{"compound": "anti-ThCr2Si2-type Er2BiO2", "method": "DFT-r2SCAN", "cell volume per atom [A^3/atom]": 19.5}
{"compound": "NaCd3O4", "space_group": "Cmmm", "method": "DFT-r2SCAN", "cell volume per atom [A^3/atom]": 12.7}
{"compound": "CaAg2O4", "space_group": "I41/a", "method": "r²SCAN+U", "cell volume per atom [A^3/atom]": 12.7}
{"compound": "Sb2TeSe2", "space_group": "R3m", "method": "rev-vdW-DF2", "cell volume per atom [A^3/atom]": 29.0, "observed": "volume = 28.79 Å³/atom (diffraction)"}